Simulation summary

HSE06 run on YHfNO2 (I212121), at 5 GPa finished: a = 5.591 Å, unit-cell edge length b = 5.688 Å, lattice parameter c = 7.921 Å, crystallographic density Dx = 8.264 g/cm^3, mean distance to the closest neighbouring atom = 2.110 Å, distance from yttrium to the closest atom in its first coordination shell = 2.241 Å
r2SCAN+rVV10 run on CdTeMoO₆ (P4̄2₁m), +1% [110] uniaxial strain finished: a = 5.278 Å, lattice parameter c = 8.972 Å, crystallographic density Dx = 5.740 g/cm^3, mean distance to the closest neighbouring atom = 1.862 Å, distance from molybdenum to the closest atom in its first coordination shell = 1.713 Å, distance from molybdenum to the furthest atom in its first coordination sphere = 1.869 Å [expt.: unstrained CdTeMoO6 (tetragonal, P-421m): density = 5.59 g/cm³ (directly measured density); unstrained CdTeMoO6 (P-421m): a = 5.284, c = 9.059 Å (powder X-ray diffraction)]
r²SCAN run on ordered PdTe₀.₅Se₀.₅S (P1), -0.5% (001) biaxial strain finished: a = 8.148 Å, unit-cell edge length b = 8.151 Å, lattice parameter c = 10.07 Å, crystallographic density Dx = 5.817 g/cm^3, mean distance to the closest neighbouring atom = 2.330 Å, distance from tellurium to the closest atom in its first coordination shell = 2.430 Å
r²SCAN run on W-Ni compound WNi₇ (P6̄m2) finished: a = 5.012 Å, lattice parameter c = 4.066 Å, crystallographic density Dx = 11.17 g/cm^3, mean distance to the closest neighbouring atom = 2.479 Å, distance from nickel to the closest atom in its first coordination shell = 2.459 Å, distance from nickel to the furthest atom in its first coordination sphere = 2.552 Å
HSE06 run on francium nickel fluoride (Fr₂NiF₆) (Fm3̄m) finished: a = 9.185 Å, crystallographic density Dx = 5.304 g/cm^3, mean distance to the closest neighbouring atom = 2.114 Å
GGA-PBEsol run on rhombohedral chromium(III) selenide, -2% (0001) biaxial strain finished: a = 6.114 Å, lattice parameter c = 17.50 Å, crystallographic density Dx = 5.994 g/cm^3, mean distance to the closest neighbouring atom = 2.467 Å, distance from selenium to the closest atom in its first coordination shell = 2.462 Å, distance from selenium to the furthest atom in its first coordination sphere = 2.539 Å [expt.: unstrained Cr2Se3 (M (monoclinic, I2/m), C2/m): density = 5.84 g/cm³ (X-ray density); unstrained Cr2Se3 (R-3): a = 6.25, c = 17.28 Å (diffraction)]
GGA-PBEsol run on Pd-Ni-Pt compound Pd₈Ni₃Pt (P1), +0.8% [100] uniaxial strain finished: a = 5.259 Å, unit-cell edge length b = 5.389 Å, lattice parameter c = 6.853 Å, crystallographic density Dx = 12.28 g/cm^3, mean distance to the closest neighbouring atom = 2.597 Å, distance from platinum to the closest atom in its first coordination shell = 2.575 Å
HSE06 run on ordered Al₂Sn₀.₅Si₀.₅Te (I4̄), +2% (001) biaxial strain finished: a = 6.199 Å, lattice parameter c = 12.00 Å, crystallographic density Dx = 3.673 g/cm^3, mean distance to the closest neighbouring atom = 2.560 Å, distance from aluminum to the closest atom in its first coordination shell = 2.458 Å, distance from aluminum to the furthest atom in its first coordination sphere = 2.793 Å
r2SCAN+D3(BJ) run on C10H2F4O2S (P-1), at 1 GPa finished: a = 5.508 Å, lattice parameter c = 10.45 Å, crystallographic density Dx = 2.110 g/cm^3, mean distance to the closest neighbouring atom = 1.308 Å, distance from sulfur to the closest atom in its first coordination shell = 1.713 Å, distance from sulfur to the furthest atom in its first coordination sphere = 1.714 Å [expt.: C10H2F4O2S (P-1): a = 5.802 Å (single crystal, 120 K, single-crystal X-ray diffraction, on the paper's own axes)]
r²SCAN run on V-Cu compound V₂Cu (Fmmm), +2.4% (001) biaxial strain finished: a = 3.246 Å, unit-cell edge length b = 3.933 Å, lattice parameter c = 12.19 Å, crystallographic density Dx = 7.061 g/cm^3, mean distance to the closest neighbouring atom = 2.550 Å, distance from vanadium to the closest atom in its first coordination shell = 2.550 Å
r²SCAN run on niobium boride (Nb₃B₂) (P4/mbm), -1.2% (001) biaxial strain finished: a = 6.131 Å, lattice parameter c = 3.314 Å, crystallographic density Dx = 8.005 g/cm^3, mean distance to the closest neighbouring atom = 2.211 Å, distance from niobium to the closest atom in its first coordination shell = 2.446 Å, distance from niobium to the furthest atom in its first coordination sphere = 2.798 Å [expt.: unstrained Nb3B2 (P4/mbm): density = 8 g/cm³ (X-ray); unstrained Nb3B2 (tetragonal, P4/mbm): a = 6.185, c = 3.28 Å]
GGA-PBEsol run on CuAlO2 (R3m) finished: a = 3.116 Å, lattice parameter c = 15.71 Å, crystallographic density Dx = 4.620 g/cm^3, mean distance to the closest neighbouring atom = 1.824 Å [expt.: CuAlO2 (delafossite, R-3m): density = 5.06 g/cm³]
r²SCAN run on ordered CuAl₀.₂₅Ga₀.₇₅O₂ (P1) finished: a = 5.321 Å, unit-cell edge length b = 5.396 Å, lattice parameter c = 6.474 Å, crystallographic density Dx = 5.524 g/cm^3, mean distance to the closest neighbouring atom = 1.856 Å
GGA-PBEsol run on Au-In-Sn compound Au₈InSn₂ (C2/m) finished: a = 15.09 Å, unit-cell edge length b = 4.137 Å, lattice parameter c = 6.811 Å, crystallographic density Dx = 15.68 g/cm^3, mean distance to the closest neighbouring atom = 2.880 Å, cell angle beta (conventional cell) = 106.2 degrees
r²SCAN run on In₄Al₂N₃As₃ (P3m1), P = 6 GPa finished: a = 3.700 Å, lattice parameter c = 18.72 Å, crystallographic density Dx = 5.834 g/cm^3, mean distance to the closest neighbouring atom = 2.183 Å, distance from nitrogen to the closest atom in its first coordination shell = 1.830 Å, distance from nitrogen to the furthest atom in its first coordination sphere = 2.214 Å
GGA-PBEsol run on LaCoO3 (Imma) finished: a = 5.324 Å, unit-cell edge length b = 7.536 Å, lattice parameter c = 5.423 Å, crystallographic density Dx = 7.504 g/cm^3, mean distance to the closest neighbouring atom = 2.011 Å, distance from lanthanum to the closest atom in its first coordination shell = 2.389 Å [expt.: LaCoO3 (R-3c): density = 7280 kg/m³ (298 K, from lattice constants)]
GGA-PBEsol run on MgLi₂SiS₄ (I4̄2m) finished: a = 5.373 Å, crystallographic density Dx = 2.048 g/cm^3, mean distance to the closest neighbouring atom = 2.242 Å
r²SCAN run on Nb-Ni compound NbNi₃ (Pmmn), -2% [100] uniaxial strain finished: a = 4.131 Å, unit-cell edge length b = 5.086 Å, lattice parameter c = 4.546 Å, crystallographic density Dx = 9.354 g/cm^3, mean distance to the closest neighbouring atom = 2.513 Å, distance from nickel to the closest atom in its first coordination shell = 2.502 Å [expt.: NbNi3 (Pmmn): a = 4.26, b = 5.116, c = 4.565 Å (diffraction, on the paper's own axes)]
r2SCAN+D3(BJ) run on C₁₈H₁₆N₂O₄ (P1̄), P = 1.5 GPa finished: a = 5.657 Å, unit-cell edge length b = 7.462 Å, lattice parameter c = 8.496 Å, crystallographic density Dx = 1.585 g/cm^3, mean distance to the closest neighbouring atom = 1.123 Å, distance from hydrogen to the closest atom in its first coordination shell = 1.061 Å [expt.: C18H16N2O4 (P-1): a = 5.741, b = 8.219, c = 8.838 Å (single crystal, 293 K, single-crystal X-ray diffraction, on the paper's own axes)]
GGA-PBEsol run on hafnium nickel silicide (HfNi₃Si₄) (Pm) finished: a = 4.971 Å, unit-cell edge length b = 3.467 Å, lattice parameter c = 6.511 Å, crystallographic density Dx = 7.148 g/cm^3, mean distance to the closest neighbouring atom = 2.340 Å, cell angle beta (conventional cell) = 104.8 degrees
r²SCAN run on calcium zirconium nickel antimonide (CaZrNi₂Sb₂) (R3m) finished: a = 4.379 Å, lattice parameter c = 22.07 Å, crystallographic density Dx = 6.688 g/cm^3, mean distance to the closest neighbouring atom = 2.603 Å
r2SCAN+D3(BJ) run on In₂STe₂ (C2/m) finished: a = 15.44 Å, unit-cell edge length b = 4.321 Å, lattice parameter c = 11.91 Å, crystallographic density Dx = 4.920 g/cm^3, mean distance to the closest neighbouring atom = 2.574 Å, cell angle beta (conventional cell) = 118.6 degrees
r²SCAN run on Ti-Pd-Ni-Ga compound TiPdNiGa (F4̄3m) finished: a = 6.043 Å, crystallographic density Dx = 8.507 g/cm^3, mean distance to the closest neighbouring atom = 2.617 Å
r²SCAN run on Sc2Co3Ga (R-3m) finished: a = 5.014 Å, lattice parameter c = 11.48 Å, crystallographic density Dx = 6.708 g/cm^3, mean distance to the closest neighbouring atom = 2.529 Å